Simulation summary

According to DFT-HSE06, a (110)-cut slab of Zr3Se (approx. thickness 8 Å, Hf instead of the outermost Zr) has a calculated electronic band gap of 0.00 eV.
According to DFT (LDA), VNi (P4/mmm) has a calculated electronic band gap of 0.00 eV.
According to AK13, RbSrSb (P4/nmm) has a calculated electronic band gap of 2.76 eV.
According to DFT-PBEsol, the (10-10) facet of Sc6Sn2Si (P-62m) (13.3 Å thick layer) has a calculated electronic band gap of 0.00 eV.
According to DFT-r2SCAN, the (110) surface of ZrW4Mo5 (P4/mmm) (8.9 Å film) has a calculated electronic band gap of 0.00 eV.
At the DFT-HSE06 level, a (100)-cut slab of Ta3V2C5 (~9 Å slab cut parallel to {211} of the cubic parent structure, with W occupying the outermost Ta sites) shows a calculated electronic band gap of 0.00 eV.
At the DFT-HSE06 level, the (100) facet of Ba2Y2Bi2S (I4/mmm) (10.3 Å thick layer) shows a calculated electronic band gap of 0.00 eV.
According to DFT-HSE06, the (100) facet of HfWS4 (P2_1) (11.3 Å thick layer) (remark: doubtful: the gap is so narrow that the bands may be crossed or inverted) has a calculated electronic band gap of 0.06 eV.
According to DFT (LDA), the (001) facet of Ra2PdO3 (Immm) (13.5 Å thick layer) has a calculated electronic band gap of 0.00 eV.
According to HISS, MgMnF4 (C2/c) has a calculated electronic band gap of 6.45 eV.
According to DFT (LDA), ScCuO2 (Cmcm) has a calculated electronic band gap of 2.43 eV. When ScCuO2 (3-layer polytype, R-3m) is measured, the optical gap is 3.88 eV (powder, UV-vis absorption spectra).
At the HSEsol level, the (110) facet of BeCdSe2 (I-42d) (4.0 Å thick layer) shows a calculated electronic band gap of 3.58 eV.
According to r2SCANh, SrScAgTe3 (Cmcm) has a calculated electronic band gap of 1.20 eV.
At the DFT-HSE06 level, ordered In0.1Ga0.1Al0.8As0.4Sb0.6 (Pm) shows a calculated electronic band gap of 0.67 eV.
According to DFT-HSE06, the (100) surface of Ba2HgAsBi (Cmc21) (9.5 Å film) has a calculated electronic band gap of 0.63 eV.
According to DFT-HSE06, the (100) facet of VPt7 (I4/mmm) (7.8 Å thick layer) has a calculated electronic band gap of 0.00 eV.
At the DFT-HSE06 level, a (110) film of Ti3Sn (about 10 Å thick) shows a calculated electronic band gap of 0.00 eV.
At the vdW-DF-C09 level, MoOCl4 (I4) shows a calculated electronic band gap of 1.17 eV.
At the vdW-DF3-opt1 level, SrPdNiGa5 (Imm2) shows a calculated electronic band gap of 0.00 eV.
At the PBEsol+DMFT level, the (001) facet of Ti2NbGe6 (C222) (6.7 Å thick layer) shows a calculated electronic band gap of 0.00 eV.
At the DFT-HSE06 level, the (001) surface of MgB2C2 (Pnnm) (5.5 Å film) shows a calculated electronic band gap of 1.95 eV.
At the DFT-HSE06 level, Pt3In8Ga (Pm-3m) shows a calculated electronic band gap of 0.00 eV.
At the DFT-r2SCAN level, Sc6Ru4Ir (Imm2) shows a calculated electronic band gap of 0.00 eV.
According to HISS, the (100) facet of SrAg2Al2 (I4/mmm) (8.7 Å thick layer) has a calculated electronic band gap of 0.00 eV.
At the DFT-HSE06 level, the (10-11) facet of Y2Se3 (R-3c) (5.9 Å thick layer) shows a calculated electronic band gap of 2.34 eV.
At the DFT-r2SCAN level, Ti2TaMo6 (C2/m) shows a calculated electronic band gap of 0.00 eV.
According to HSEsol, the (001) facet of RbZnI3 (C2/m) (11.7 Å thick layer) has a calculated electronic band gap of 4.39 eV.
According to DFT-HSE06, MgO (Cm) has a calculated electronic band gap of 5.20 eV. As measured, MgO (Fm-3m) has a band gap of 7.77 eV (reflectance).
According to DFT-HSE06, the (110) facet of Al2GeS (I-42d) (3.9 Å thick layer) has a calculated electronic band gap of 2.03 eV.
According to rVV10, UCuSb2 (P4/nmm) has a calculated electronic band gap of 0.00 eV.
According to DFT-HSE06, Ge2Te3 (P-31m) has a calculated electronic band gap of 0.00 eV.
At the HISS level, the (10-10) facet of NiIn6Bi2 (P-62m) (20.6 Å thick layer) shows a calculated electronic band gap of 0.00 eV.